First-principles data

At the r²SCAN level, Cu15O8 (R-3m, no. 166) shows a mean atomic volume of 12.7 Å3/atom.

At the r²SCAN level, Na2BiSbSe4 (P2/m, no. 10) shows a volumetric mass density of 5.45 g/cm3, an energy relative to competing phases of 18 meV atom⁻¹ and a cohesive energy of 2.92 eV atom⁻¹.

According to BEEF-vdW, on RPBE's structures, the (0001) Ni6Ag3Cd2In13 surface (P3m1, no. 156) (slab: large) (remark: relaxed again to a volume 8% larger than its try's) has a C adsorption energy (BEEF-vdW) of 4.09 eV, a CH3 adsorption energy (BEEF-vdW) of 0.68 eV and a ΔE_C* − ΔE_CH3* (BEEF-vdW) of 3.41 eV.

At the r²SCAN (on a learned potential's structures, which DFT didn't relax again where its forces were small, with any size correction from that potential's own relaxations) level, Ba3Te2O9 (P6_3/mmc, no. 194) (ion: Cu, by: interstitial, directions: 1) (remark: here with no correction for the supercell's size) shows an interstitial Cu migration barrier along the lowest-energy path of 2.06 eV.

At the r²SCAN+rVV10 level, MgNiO3 (R-3, no. 148) shows a net spin moment of 0.00 μB per atom.

According to r²SCAN, Pt3Sn4Se4 (P1) has a rigidity modulus of 36 GPa and a tensile modulus of 91 GPa.

At the RPBE level, the (10-10) face of stumpflite (PtSb) shows a RPBE Ead(CO) of -0.51 eV.

According to r²SCAN, the (01-12) CuZnRhO3 surface (R3m, no. 160) (remark: may be polar) has a surface energy σ of 1.65 J m⁻².

According to r²SCAN, CsBaVO4 (Pnma, no. 62) has a net spin moment of 0.00 μB per atom.

At the r²SCAN+U (on a learned potential's structures, which DFT didn't relax again where its forces were small, with any size correction from that potential's own relaxations) level, Ti3SnO8 (Pmma, no. 51) (ion: O, by: vacancy, directions: 1) (remark: here with no correction for the supercell's size) shows an Em(V_O) along the lowest-barrier path of 0.01 eV.

According to r²SCAN+rVV10, the (1 1 0) PtRuP8F24 surface (Amm2, no. 38) (remark: perhaps lowered by a distortion) has a surface energy σ of 0.10 J m⁻².

At the r²SCAN level, the (11-20) NiAs-type CuSn surface (slab: large) shows a hydrogen adsorption energy calculated with the r²SCAN functional of -0.02 eV, a CO adsorption energy using the regularized-restored SCAN (r²SCAN) functional of -0.75 eV and a r2SCAN adsorption energy of H relative to that of CO of 0.73 eV.

At the r²SCAN level, Li2LaOs2O7 (Cmc2_1, no. 36) shows a formation energy per atom of -1.92 eV atom⁻¹.

At the r²SCAN level, VFe3B4 (Pmmn, no. 59) shows a net spin moment of 0.00 μB per atom.

At the r²SCAN+U+rVV10 level, La3MoO6 (R-3, no. 148) (remark: the magnetic order is undecided) shows a net spin moment of 0.00 μB per atom.

At the r²SCAN level, PtAg2F (R3m, no. 160) shows a volumetric mass density of 12.19 g/cm3, an energy relative to competing phases of 27 meV atom⁻¹ and a density of states at the Fermi level of 0.24 per eV per atom.

At the G0W0 from r²SCAN level, iridium(III) sulfate (R-3, no. 148) (start: r²SCAN) shows a minimum direct gap from r²SCAN-based G₀W₀ of 4.55 eV and a direct QP gap minus fundamental QP gap (G_0W_0 from r2SCAN) of 0.02 eV.

At the r²SCAN level, Cu3GaS4 (I-42m) shows an incompressibility of 88 GPa.

According to RPBE, the (1 0 1) AgPdO2 surface (Pmmm, no. 47) has a RPBE Ead(COOH) of -1.18 eV.

At the r²SCAN level, AgSnF6 (P-1, no. 2) shows an incompressibility of 23 GPa.

According to r²SCAN, Y5Sn3 (P6_3/mcm, no. 193) has a rigidity modulus of 48 GPa and a tensile modulus of 116 GPa.

At the r²SCAN level, HfTi2CN2 (Immm, no. 71) shows a formation energy per atom of -1.64 eV atom⁻¹.

At the r²SCAN level, PrNiGa (P4/nmm, no. 129) (remark: 4f moments left out) shows a net spin moment of 0.00 μB per atom.

According to PBE0, NaCa6GdF16 (P-6m2, no. 187) has a formation energy per atom of -3.83 eV atom⁻¹.

According to r²SCAN+rVV10, the (01-12) surface of CaSnF6 (R-3) (against: CdTe) has an ionisation potential from a semi-local functional of 10.66 eV and an electron affinity (semilocal DFT) of 4.30 eV.

At the PBEsol level, the (0 0 1) molybdenum(VI) oxide-II surface shows a surface energy σ of 0.01 J m⁻².

At the r²SCAN level, MoIr2 (Pnma, no. 62) shows a rigidity modulus of 200 GPa and a tensile modulus of 503 GPa.

According to r²SCAN+U, Bi2Mg6O9 (P-1, no. 2) has a volumetric mass density of 5.96 g/cm3.

According to r²SCAN+U, double perovskite LiLa2MoO6 has a volumetric mass density of 6.27 g/cm3 and an energy relative to competing phases of -1 meV atom⁻¹.

According to r²SCAN, Ta3WCo8BeGa3 (Pm-3m, no. 221) has a mean atomic volume of 12.6 Å3/atom.

At the r²SCAN level, the (01-14) Ca3Bi2Sc3S4 surface (P-3m1, no. 164) shows a WF of 2.90 eV.

Experimentally, As2Se3 (C2/m) has a volume of 23.13 Å³/atom (diffraction). According to r²SCAN+D4, arsenic selenide (P2_1/c, no. 14) has a mean atomic volume of 28.6 Å3/atom.